orthorhombic BaF2 (space group Pnma) by PET-OMat-S (machine-learned potential) => mean atomic volume 18.8 Å³ per atom [experimental value: BaF2 (Fm-3m): volume 19.86 Å³/atom (diffraction)]
wurtzite HgTe by SevenNet-l3i5 (machine-learned potential) => mean atomic volume 37.0 Å³ per atom [experimental value: HgTe (F-43m): volume 33.70 Å³/atom (diffraction)]